Q: What does PBE+D3(BJ) give for ordered W$_{0.75}$Mo$_{0.25}$S$_2$ in Pmm2, No. 25 (-0.8% (010) biaxial strain)?
A: The theoretical energy gap is 0.82 eV.
When W0.75Mo0.25S2 (alloy, P63/mmc) is measured, the optical gap is 1.9 eV (1 layer, reflectance contrast at room temperature).

Task: estimate the PBEsol result for rhombohedral elemental antimony (+2.4% (0001) biaxial strain) (remark: doubtful: the k-mesh, or the interpolation on it, may be too coarse).
Answer: density of states within about 0.2 eV of the Fermi energy 0.093 states/eV per atom

Q: What does rev-vdW-DF2 give for ordered Sn$_{0.5}$Ge$_{0.5}$S in P1, No. 1?
A: The formation energy per atom is -0.49 eV/atom.

Q: What does LDA give for beta-stannous sulfide in Cmcm, No. 63 (remark: doubtful: the gap is so narrow that the bands may be inverted)?
A: The direction-averaged hole mass m$_h$ (harmonic mean) is 0.116 m₀.
When SnS (orthorhombic, Pnma) is measured, the hole mass is 0.95 m_e (density-of-states).

Task: estimate the MACE-MPA-0 (machine-learned potential) result for TaScB$_4$ in Pmmm, No. 47.
Answer: V/N 9.5 Å^3/atom

Q: What does PBEsol give for Rh$_3$Ru$_7$ in P$\bar{6}$m2, No. 187?
A: The V/N is 13.4 Å^3/atom.

Task: estimate the r²SCAN+rVV10 result for Ga$_2$NP in P$\bar{6}$m2, No. 187 (remark: doubtful).
Answer: density of states within about 0.2 eV of the Fermi energy 0.037 states/eV per atom

Task: estimate the PBE result for Pd2Na in P63/mmc.
Answer: lattice parameter along the a axis 5.375 angstrom, cell length c 17.57 angstrom, ρ$_{calc}$ 7.127 g/cm³, mean NN distance 2.827 angstrom, shortest Pd–neighbor distance in the first coordination shell 2.661 angstrom and longest Pd–neighbour distance in the first coordination sphere 2.714 angstrom

Q: What does r²SCAN give for Si$_2$CGe in P3m1, No. 156 (-1.2% [0001] uniaxial strain)?
A: The lattice parameter along the a axis is 3.459 angstrom, the cell length c is 5.826 angstrom, the ρ$_{calc}$ is 3.873 g/cm³, the mean NN distance is 2.032 angstrom, the shortest C–neighbor distance in the first coordination shell is 1.903 angstrom and the longest C–neighbour distance in the first coordination sphere is 2.066 angstrom.

Q: What does PET-OMAD-S (machine-learned potential) give for Sc$_5$YN$_6$ in P2/m, No. 10?
A: The VRH shear modulus G is 152.2 GPa and the aggregate Young's modulus Y (VRH) is 361.8 GPa.

Task: estimate the PET-OMAD-S+D3(BJ) (machine-learned potential) result for GaInSSe in P$\bar{6}$m2, No. 187 (+1.5% (0001) biaxial strain).
Answer: V/N 24.1 Å^3/atom

Q: What does PBE give for Zn5C2Te in P-62m (-3% biaxial strain in the (0001) plane, other dimensions held) (remark: doubtful: the gap is so narrow that the bands may be crossed or inverted)?
A: The theoretical minimum vertical band gap is 0.527 eV.

Task: estimate the PBEsol result for TiZrSrBaO$_6$ in Pmmm, No. 47.
Answer: electron effective mass 0.58 m₀

Task: estimate the MACE-MPA-0+D3(BJ) (machine-learned potential) result for cubic BaTiO3 in Pm-3m (remark: without LO-TO splitting).
Answer: top zone-centre optical mode 454 cm-1
Measurements on BaTiO3 (P4mm) find a highest zone-centre phonon of 515 cm⁻¹ (single crystal, Raman).

Task: estimate the LDA result for 1T-vanadium(IV) sulfide (constrained to the TaS$_2$ lattice).
Answer: net magnetic moment μ 0.18 μ_B/atom

Task: estimate the r²SCAN result for diamond (carbon) (P = 9 GPa).
Answer: V/N 5.5 Å^3/atom
As measured, C (Fd-3m) at ambient pressure has a volume of 5.67 Å³/atom (323 K, diffraction).